According to HSE06, CuMo (No. 51) has a density of states within about 0.2 eV of the Fermi level of 0.515 states/eV per atom and a mean Fermi velocity of 5.144 10⁵ m/s.

According to PBEsol, CuV5 (No. 65) has a density of states within about 0.2 eV of the Fermi level of 1.034 states/eV per atom, a shear modulus (Hill average) of 57.02 GPa, a Young's modulus (Hill average) of 155.7 GPa, a Poisson's ratio (Hill average) of 0.365, a longitudinal speed of sound in a polycrystal of 6.235 km/s and a transverse speed of sound in a polycrystal of 2.871 km/s.

According to r²SCAN, Sn2TiZr4Hf (No. 12) has a density of 8.006 g/cm³, a mean distance to the nearest neighbour of 3.113 Å, a lattice constant a of 8.832 Å, a lattice constant b of 8.780 Å, a lattice constant c of 6.255 Å and a β of the conventional cell of 134.9 °.

At the LDA level, AgSc5S8 (No. 216) shows a volume of 20.8 Å³ per atom.

At the r²SCAN50 level, BiSBr (P63mc) shows a calculated band gap of 4.32 eV. When BiSBr (Pnma) is measured, the band gap is 1.95 eV (experimental value quoted from Springer Materials).

According to rVV10, Tl2MgCaI6 (No. 6) has a bulk modulus of 18 GPa.

At the BEEF-vdW level, Zn2Zr3HfN2 (No. 8) (remark: doubtful: it includes the strain energy of another functional's geometry) shows an energy of mixing from Hf2ZnN and Zr2ZnN in the R-3m structure of 0.427 meV/atom.

According to r²SCAN, Na3SbS4 (I-43m) has a volume of 23.0 Å³ per atom. In experiments on Na3SbS4 (P-421c), the volume is 23.39 Å³/atom (diffraction).

According to r²SCAN, La3CuGe3 (Imm2) (-3% biaxial strain in the (001) plane) has a longest distance from Ge to its first shell of neighbours of 2.589 Å and a strain normal to the (001) plane of 1.902 %.

According to LDA, Y2Mg3O6 (No. 160) (remark: doubtful) has an electron effective mass of 0.48 electron masses.

According to r²SCAN, orthorhombic silver aluminium oxide (+3% uniaxial strain parallel to [001]) has a lowest optical phonon at the zone centre (negative if imaginary) of 50.81 cm⁻¹, a mean electronic relative permittivity of 3.893 and a long-wavelength refractive index (mean over directions) of 1.973.

At the r²SCAN level, AlIn2As3 (No. 156) (remark: without LO-TO splitting) shows a highest zone-center phonon of 356 cm⁻¹.

At the r²SCAN level, CaMgIn (P4/nmm) (at 3 GPa) shows a change in volume of -6.676 %.

According to HSE06, InAgAu4 (No. 12) (uniaxial strain ∥ [001]: +1.6%, transverse dimensions constant) has a lowest optical phonon at the zone centre (negative if imaginary) of 37.42 cm⁻¹.

According to BLYP, Ir2YCa (No. 123) (remark: doubtful) has a mean Fermi velocity of 6.410 10⁵ m/s.

According to r²SCAN+rVV10, FeMn2Si (No. 216) (with the lattice vectors of Mn2FeGe) has a density of states within about 0.2 eV of the Fermi level of 0.546 states/eV per atom, a mean Fermi velocity of 3.588 10⁵ m/s, a spin polarisation near the Fermi level of 15.92 % and a largest spin moment on one atom of 3.385 μB.